Calculated properties

formula	space group	case	lab value	method	result
Ca2CoMoO6	P21/c	-	-	r2SCAN+U	B$_0$ 154 GPa
Ag$_2$CdSiS$_4$	P2$_1$/c, no. 14	-	Ag2CdSiS4 (Pmn21): band gap = 2.56 eV (powder, diffuse reflectance)	HSE06	calculated E$_{gap}$ 2.4 eV
La$_{12}$BiMg$_3$Al$_5$Se$_{27}$	P3, no. 143	neutral Se vacancy, selenium-rich environment	-	r2SCAN	formation energy E$_f$ 3.4 eV
MnRh2Ir2Ga3	F-43m	(100) surface	-	r2SCAN	γ$_{surf}$ 2.2 J m-2
CaC$_3$H$_3$Br$_2$	P$\bar{3}$, no. 147	-	-	HSE06	calculated E$_{gap}$ 3.1 eV
Zr$_2$IrAu$_2$Zn	Amm2, no. 38	-	-	LDA	net magnetic moment μ 0.0 Bohr magnetons per atom
CuReO4	Fd-3m	-	CuReO4 (I41cd): bulk modulus = 26 GPa (295 K, synchrotron X-ray diffraction in a diamond anvil cell with helium)	r2SCAN+U+rVV10	B$_0$ 83 GPa
sodium niobium telluride (NaNbTe2)	#194	-	-	r2SCAN+rVV10	shear modulus 33 GPa; E-modulus 82 GPa
Ca2PbZrO6	P21/c	-	-	r2SCAN	ΔE$_f$ -2.8 eV atom⁻¹
BaMg$_5$Ge$_3$	Pnma, no. 62	-	-	r2SCAN	volume 23 Å^3/atom
InTe	P63/mmc	-	InTe (I4/mcm): formation enthalpy = -0.373 eV/atom (298 K)	r2SCAN	ΔE$_f$ -0.5 eV atom⁻¹
WReB4	Pmma	(001) surface	-	r2SCAN	workfunction 4.6 eV
NaBa$_7$Bi$_3$Se$_3$	R3, no. 146	neutral Se vacancy	-	r2SCAN	net magnetic moment of the vacancy supercell relative to the pristine supercell 0.00 μB
Lu$_3$Bi$_2$O$_5$Cl$_5$	P2$_1$/m, no. 11	-	-	PBE0	ΔE$_f$ -2.4 eV atom⁻¹
(100) ordered Ga$_{0.5}$Al$_{1.5}$O$_3$ surface	P2$_1$/m, no. 11	-	-	the study of adsorption in HSE06 (starting from r2SCAN's structures)	HSE06 adsorption energy of F 2.88 eV
La$_7$Ti$_8$Sb$_8$AsO$_{48}$	P1, no. 1	-	-	HSE06	calculated E$_{gap}$ 3.9 eV
LiAgCl$_2$	R$\bar{3}$m, no. 166	-	-	r2SCAN	net magnetic moment μ 0.0 Bohr magnetons per atom
α-HgI2	P42/nmc	-	formation enthalpy = -105.4 kJ/mol (red α, tetragonal)	HSE06+D3	ΔE$_f$ -0.4 eV atom⁻¹
Ni4B3	Pnma	(302) surface, no spin	-	r2SCAN	γ$_{surf}$ 2.5 J m-2
GaBAs$_2$	Pna2$_1$, no. 33	H interstitial	-	r2SCAN, against HSE06's band edges	donor CTL below the CB minimum 1.13 eV; acceptor level position above E$_v$ 0.35 eV; distance of the deepest charge transition level from the closer band edge 0.35 eV; E$_f$(H_i⁺, E$_F$ = E$_{VBM}$) 1.81 eV
Mn$_7$Pd$_9$	I4/mmm, no. 139	-	-	r2SCAN	largest atomic magnetic moment 4.17 μB; net magnetization 0.22 T; absolute spin polarisation at the Fermi level 28 %; energy gain of the FM state over the most stable alternative spin configuration -149 meV per magnetic atom
Sc$_6$W$_3$Sn$_2$C$_6$	P$\bar{3}$1m, no. 162	-	-	r2SCAN	volume 15 Å^3/atom
Ti$_2$Fe$_3$Si	Immm, no. 71	-	-	r2SCAN+rVV10	net magnetic moment μ 0.0 Bohr magnetons per atom
Tl4BeAl4Si2S13	I-4c2	-	-	DD-r2SCANH with spin-orbit coupling	DD-r2SCANH minimum direct gap minus fundamental gap 0.07 eV